Simulation summary

At the DFT (LDA) level, CuAu-I ordered In₀.₅Ga₀.₅As [P4̄m2, #115] shows an isotropic shear modulus μ (Hill approximation) of 33.82 GPa, a VRH-averaged elastic modulus E of 86.82 GPa, a C11 of 116.8 GPa, a C12 of 31.97 GPa, a C13 of 51.53 GPa and a C33 of 98.11 GPa. At the DFT-PBEsol level, PbSnSeTe [P2₁/m, #11] (+1.2% biaxial strain parallel to (100)) shows a cell volume per atom of 30 Å^3/atom. According to DFT-PBE, La4Zr3O12 [R-3] (-1.6% biaxial strain in the (10-10) plane) has a calculated Eg^dir of 3.897 eV. According to DFT-PBEsol, AlLa₃ [Pm3̄m, #221] has a DOS near EF (about ±0.2 eV) of 1.278 states/eV per atom and a mean magnitude of the group velocity on the Fermi surface of 3.378 10⁵ m/s. At the DFT-PBEsol level, Sn₃SrBa₂O₉ [P4/mmm, #123] shows a formation enthalpy of -2.3 eV/atom. According to DFT-PBEsol, a two-dimensional (2D) nanosheet of ReMoSe₃S (uniaxial Δa/a0 = -1.2%, with a the shortest lattice vector) has a work function Φ of 4.3 eV. According to DFT-PBE, GaInCu₂O₄ [P3̄m1, #164] has a C33 of 368.4 GPa, a C44 of 23.16 GPa, a Hill-averaged Poisson ratio of 0.356, a longitudinal sound speed in the polycrystalline material of 5.535 km/s, a polycrystalline shear wave velocity of 2.620 km/s and an elastic-constant Debye temperature TD of 374.7 K. In experiments on BaTiO3 (tetragonal perovskite), the band gap is 3.2 eV (approximate value). At the PBE0 level, BaTiO₃ (barium metatitanate) [Amm2, #38] shows a calculated energy gap of 4.2 eV. According to PET-OMAD-S (machine-learned potential), HfPtSiP [P4/nmm] has a formation enthalpy of -0.7 eV/atom. According to DFT-PBEsol, HfZrSiO₆ [P222₁, #17] (P2221 ordered phase, 100% dissimilar pairs) has a cell volume per atom of 21 Å^3/atom. At the vdW-DF2 level, InYAl2N4 [Cm] (remark: doubtful) shows a mh* (harmonic average over directions) of 1.320 mₑ. At the DFT-PBE level, AlBNP [P3m1] (at 5 GPa) shows a C33 of 416.4 GPa and a C44 of 80.53 GPa. At the PET-MAD-S 1.6 (machine-learned potential) level, ordered Ge₀.₃₇₅Si₀.₆₂₅ [P3m1, #156] (-1% biaxial strain parallel to (0001)) shows an energy difference ΔE with respect to the unstrained lattice of 2.691 meV per atom and a ⟨σ∥⟩ (tension positive) of -2.067 GPa. At the DFT (LDA) level, SnC (tin monocarbide) [R3̄m, #166] shows a theoretical density of 6.750 g/cm³, an average nearest-neighbor distance of 1.862 angstrom, a lattice parameter a of 3.509 angstrom, a lattice parameter c of 18.09 angstrom and a mean bond length between the Sn site and its 3 nearest neighbours of 2.197 angstrom. As measured, TaCuS3 (Pnma) has an optical gap of 1.0 eV (roughly, at an unstated temperature, by diffuse reflectance, on a powder). According to DFT-PBE, TaCuS₃ [Pnma, #62] ([001] axis strained uniaxially by -1.5%) has a calculated energy gap of 0.4 eV. According to PET-MAD-S 1.6 (machine-learned potential), MoP₂ (molybdenum diphosphide) [Cmc2₁, #36] (applied [100]–[010] shear of +3%) has an energy difference ΔE with respect to the unstrained lattice of 4.347 meV per atom and a τ of 3.129 GPa. According to DFT-HSE06, AlFe₂BiO₆ [R3, #146] (-4.5% biaxial strain parallel to (0001)) has a calculated Eg^dir of 2.435 eV and a max. atomic spin moment ms of 4.113 Bohr magnetons. According to HSEsol, AlGa₂As₃ [Imm2, #44] (+1.6% (001) biaxial strain, out-of-plane dimension fixed) has a calculated energy gap of 1.3 eV. At the WC+SOC level, elemental gallium-III shows a DOS near EF (about ±0.2 eV) of 0.371 states/eV per atom and a mean magnitude of the group velocity on the Fermi surface of 16.42 10⁵ m/s. At the optB86b-vdW level, Al₃Cd₅ [Amm2, #38] (-1% biaxial strain parallel to (001)) shows a DOS near EF (about ±0.2 eV) of 0.355 states/eV per atom. When Si3N4 (Fd-3m) is measured, the shear modulus is 148 GPa (γ, spinel, nanoindentation), the Young's modulus is 583.8 GPa (cubic spinel (gamma), ceramic, Brillouin scattering) and the Poisson's ratio is 0.28 (γ, 298 K). According to PET-MAD-S 1.6+D3(BJ) (machine-learned potential), γ-Si3N4 [Fd-3m] has an isotropic shear modulus μ (Hill approximation) of 262.6 GPa, a VRH-averaged elastic modulus E of 608.2 GPa, a C11 of 538.5 GPa, a C12 of 175.8 GPa, a C44 of 336.4 GPa and a Hill-averaged Poisson ratio of 0.158. According to MACE-MPA-0 (machine-learned potential), CoPtSi [Pm, #6] has a formation enthalpy of -0.5 eV/atom. According to SCAN, WTa [Cmmm, #65] has a DOS near EF (about ±0.2 eV) of 0.728 states/eV per atom and a mean magnitude of the group velocity on the Fermi surface of 6.521 10⁵ m/s. At the vdW-DF-C09 level, InYN₂ [P4/nmm, #129] shows a calculated Eg^dir of 0.709 eV.